Calculated properties

- Li2CdSnTe3Se (No. 8): DFT (r2SCAN) V/N 31.1 Å3/atom
- ordered In0.5Al0.5P (No. 115), external pressure of 2 GPa: DFT (LDA) wavenumber of the lowest-lying optical phonon at the Brillouin zone centre (negative if imaginary) 57.71 cm-1
- Hf3ZrSe5Te3 (No. 156): r2SCAN+rVV10 formation enthalpy -1.33 eV per atom
- Mg2Nb2Se7 (No. 12): DFT-PBEsol wavenumber of the lowest-lying optical phonon at the Brillouin zone centre (negative if imaginary) -105.8 cm-1
- PtTa2S4Se2 (C2/m): r2SCAN+D3(BJ) (remark: without LO-TO splitting) maximum zone-center phonon frequency (no LO-TO splitting) 377 cm-1
- tetradymite (Bi2Te2S) (R-3m): hybrid DFT (HSE06) calculated band gap 0.74 eV; vs expt.: band gap 0.22 eV (polycrystal, from the Seebeck coefficient against temperature)
- MgRh2Ga (Fm-3m): HSEsol calculated band gap 0.00 eV
- Y2CoCuC (P4/mmm): DFT (r2SCAN) formation enthalpy -0.36 eV per atom
- RbMgCsF4 (No. 107): r2SCAN+D3(BJ) harmonic average of the effective mass of holes over crystal directions 1.984 m_0
- TiVGe (No. 46): r2SCAN+D3(BJ) formation enthalpy -0.43 eV per atom
- AlW4 (No. 87): r2SCAN+SOC V/N 15.6 Å3/atom
- B6SbP5 (No. 157): DFT (r2SCAN) (remark: doubtful) electron effective mass 0.36 m_0
- Zr4SSe7 (P3m1): DFT (r2SCAN) (remark: doubtful: it includes the strain energy of another functional's geometry) formation enthalpy -1.61 eV per atom
- Ni3Ag3Sn2 (P-6m2): hybrid DFT (HSE06) V/N 15.7 Å3/atom
- AlBN2 (No. 26): DFT-PBEsol K_0 267 GPa
- Ta3Ru2In3 (No. 189): WC formation enthalpy -0.06 eV per atom
- CuTaAl6 (No. 123): DFT (r2SCAN) formation enthalpy -0.12 eV per atom
- alpha-titanium (No. 194), uniaxially strained by -1% along [11-20]: MEAM (force field) (remark: without LO-TO splitting) maximum zone-center phonon frequency (no LO-TO splitting) 257 cm-1
- Hf2GeN4 (No. 122), uniaxially strained by +1.2% along [001]: DFT (r2SCAN) calculated band gap 2.15 eV
- HgGeS (P3m1), -2.4% biaxial strain in the (0001) plane: r2SCAN+rVV10 lattice parameter a 3.356 Å, unit-cell edge length c 7.481 Å, D_calc 6.949 g/cm^3, mean nearest-neighbour (NN) spacing 2.704 Å, shortest Ge nearest-neighbour distance 2.378 Å, longest Ge–X distance (X = first-shell neighbor) 2.378 Å
- Ti2TaC2 (No. 15): DFT-PBEsol formation enthalpy -0.78 eV per atom
- ZrSn2S3Se3 (No. 156), uniaxially strained by +1.5% along [11-20], zero transverse strain: r2SCAN+D3(BJ) energy difference ΔE with respect to the unstrained lattice 2.071 meV/atom, uniaxial normal stress (compression negative) 1.778 GPa
- YSc2AlN4 (No. 47): DFT-PBEsol elastic-constant Debye temperature T_D 789.2 K
- Rh (P63/mmc), +2% biaxial strain in the (0001) plane, other dimensions held: vdW-DF2 density of electronic states g(E) within roughly 0.2 eV on either side of the Fermi level 2.023 states/eV per atom, average Fermi velocity 3.206 10⁵ m/s, energy difference ΔE with respect to the unstrained lattice 15.55 meV/atom, avg. in-plane stress (+ = tension) 8.041 GPa
- LaFe2SiP (I4mm): HISS (remark: without LO-TO splitting) maximum zone-center phonon frequency (no LO-TO splitting) 442 cm-1
- YIr2Al3 (P6/mmm): DFT (r2SCAN) bulk resistivity at room temperature 21.8 micro-ohm cm
- CeCuGe (P63/mmc), -0.8% biaxial strain in the (0001) plane: hybrid DFT (HSE06) density of electronic states g(E) within roughly 0.2 eV on either side of the Fermi level 0.151 states/eV per atom, near-E_F spin polarization 48.06 %, largest local spin magnetic moment μ_spin 0.998 Bohr magnetons, energy difference ΔE with respect to the unstrained lattice 1.681 meV/atom, avg. in-plane stress (+ = tension) -1.565 GPa; vs expt.: unstrained CeCuGe (P63/mmc): ordered moment 1.11 μB (for Ce, 1.5 K, neutron powder diffraction)
- MgY2O4 (No. 63): DFT (r2SCAN) highest Gamma-point phonon wavenumber of the calculated cell 589.8 cm-1
- Al5N2P3 (No. 44): SCAN+rVV10 formation enthalpy -0.92 eV per atom
- SnGeSi4 (No. 119), (001) biaxial strain, ε = -2.25%: DFT (r2SCAN) lattice parameter a 3.905 Å, unit-cell edge length c 17.34 Å, D_calc 3.815 g/cm^3, mean nearest-neighbour (NN) spacing 2.393 Å, shortest Sn nearest-neighbour distance 2.537 Å, longest Sn–X distance (X = first-shell neighbor) 2.537 Å
- Sc4Zr2In2ON (No. 139): optB86b-vdW formation enthalpy -1.33 eV per atom
- TiGeO4 (I-4m2), -2.4% biaxial strain in the (110) plane: DFT-PBEsol (remark: without LO-TO splitting) maximum zone-center phonon frequency (no LO-TO splitting) 759 cm-1